DFT results

At the rSCAN level, ZrGeSiO6 (P2) (remark: doubtful: it includes the strain energy of another functional's geometry) shows a ΔHf of -2.68 eV/atom.
According to MACE-MPA-0 (machine-learned potential), SnGe (P6_3mc) has a min. optical phonon freq. at Γ (imag. as negative) of 48.46 cm⁻¹.
According to PET-OMAD-S (machine-learned potential), YAl4N5 (Immm) has a min. optical phonon freq. at Γ (imag. as negative) of -215.2 cm⁻¹.
At the SevenNet-0 (machine-learned potential) level, Sr2CrHfO6 (Fm-3m) shows a cell volume per atom of 12.8 Å³/atom.
According to DFT (r2SCAN), InSnTe2 (P4/mmm) has a cell length a of 4.465 Å, a c lattice constant of 6.284 Å, a ρ of 6.477 g cm⁻³, a mean nearest-neighbor separation of 3.142 Å, a shortest Te nearest-neighbour distance of 3.142 Å and a maximum distance from Te to its first-shell neighbors of 3.157 Å.
At the RPBE level, HfWO5 (Pmn2_1) (remark: doubtful: it includes the strain energy of another functional's geometry) shows a ΔHf of -2.45 eV/atom.
According to PET-OMAD-S (machine-learned potential), diamond-cubic Ge (Fd-3m) (remark: without LO-TO splitting) has an ω_max(Γ) of 284 cm⁻¹. As measured, it has a highest zone-centre phonon of 301 cm⁻¹ (diamond type, Raman scattering).
At the DFT (PBEsol) level, MnNiP (P-62m) (+1.6% biaxial strain in the (10-10) plane) shows a magnetic moment per atom of 0.75 Bohr magnetons per atom.
According to PBEsol+D3(BJ), chalcopyrite copper gallium selenide (I-42d) (uniaxial strain ε = -1% along [001]) has a min. optical phonon freq. at Γ (imag. as negative) of 48.54 cm⁻¹.
At the DFT (r2SCAN) level, indium monotelluride (InTe) (P-6m2) (+1.5% (0001) biaxial strain, out-of-plane dimension fixed) shows a hole effective mass (harmonic mean over directions) of 0.112 m0. In the lab, unstrained InTe (tetragonal, I4/mcm) shows a hole mass of 0.26 m_e.
At the DFT (PBEsol) level, TaVN2 (Imm2) shows a ΔHf of -1.36 eV/atom.
At the DFT-LDA level, Ga4Ge (R-3m) shows a ΔHf of 0.13 eV/atom.
At the SevenNet-l3i5+D3(BJ) (machine-learned potential) level, CsCl-type rubidium bromide (Pm-3m) (uniaxial strain ε = +0.75% along [110]) (remark: without LO-TO splitting) shows an ω_max(Γ) of 77 cm⁻¹. As measured, RbBr (Fm-3m) has a highest zone-centre phonon of 88 cm⁻¹ (film, far-infrared transmission).
According to MACE-MPA-0 (machine-learned potential), AlB4N4P (R3m) (ε_biax = +1.5% in the (0001) plane) has an elastic strain energy of 5.346 meV/atom and an average in-plane normal stress (+ tensile, − compressive) of 7.193 GPa.
At the PET-OMAD-S (machine-learned potential) level, WMo3N4 (P-3m1) (ε_biax = +2% in the (0001) plane) shows an elastic strain energy of 14.07 meV/atom and an average in-plane normal stress (+ tensile, − compressive) of 11.14 GPa.
According to DFT-LDA, Zn2GeSiN4 (P2_1) has a cell length a of 5.307 Å, a unit cell dimension b of 5.065 Å, a c lattice constant of 6.271 Å, a ρ of 5.664 g cm⁻³, a mean nearest-neighbor separation of 1.830 Å and an angle between the a and c axes of the conventional cell of 90.26 degrees.
According to DFT-LDA, NbAl (Cmme) has a calculated band gap of 0.00 eV.
At the PBE+U level, Li5CrSi2O8 (C2) shows a ΔHf of -2.68 eV/atom.
At the DFT-LDA level, BaSrZr2O6 (Pmm2) (uniaxial strain ε = +2.4% along [001]) shows an electron effective mass of 0.58 m0.
At the DFT-LDA level, SnSTe (P2_1/m) (+3% (010) biaxial strain, out-of-plane dimension fixed) shows a DOS within ~0.2 eV of EF of 0.244 states/eV per atom.
According to rigid-ion Morse (force field), CoZnO2 (P3m1) (ordering with P3m1 symmetry, 33% of pairs unlike) has a cell volume per atom of 11.8 Å³/atom.
At the DFT (PBEsol) level, InGaAl2N4 (P-42m) (remark: without LO-TO splitting) shows an ω_max(Γ) of 667 cm⁻¹.
At the DFT (PBEsol) level, scandium arsenate (ScAsO4) (I-4) (remark: without LO-TO splitting) shows an ω_max(Γ) of 951 cm⁻¹.
According to DFT (PBE), ZrTiSi2 (Pmn2_1) (ε_biax = +0.5% in the (001) plane) has a cell length a of 3.746 Å, a unit cell dimension b of 6.806 Å, a c lattice constant of 5.170 Å, a ρ of 4.920 g cm⁻³, a mean nearest-neighbor separation of 2.551 Å and a shortest Si nearest-neighbour distance of 2.450 Å.
According to DFT (PBE), InAlSb2 (P3m1) has a ΔHf of -0.12 eV/atom.
At the DFT (PBE) level, SnWO5 (Pmn2_1) (ε_biax = -1% in the (001) plane) shows an electron effective mass of 0.62 m0.
At the DFT (PBE) level, SbTaC2 (P6_3mc) (keeping the SbVC2 lattice) shows a DOS within ~0.2 eV of EF of 0.437 states/eV per atom.
At the DFT (PBE) level, W2Ta2Se7Te (P3m1) (remark: doubtful: it includes the strain energy of another functional's geometry) shows a ΔHf of -0.61 eV/atom.
At the EAM (force field) level, W3Re (P2/m) (ε_biax = +2% in the (001) plane) shows an elastic strain energy of 24.07 meV/atom and an average in-plane normal stress (+ tensile, − compressive) of 12.12 GPa.
At the DFT (PBE) level, a 2D form of GeBiSbTe4 (remark: doubtful) shows an electron affinity χ of 4.17 eV.
According to PET-OMat-S (machine-learned potential), Ti2NbC2N (I4mm) has a min. optical phonon freq. at Γ (imag. as negative) of 191.8 cm⁻¹.
According to GFN1-xTB (tight binding), SnSi11 (Cm) has a calculated band gap of 0.38 eV.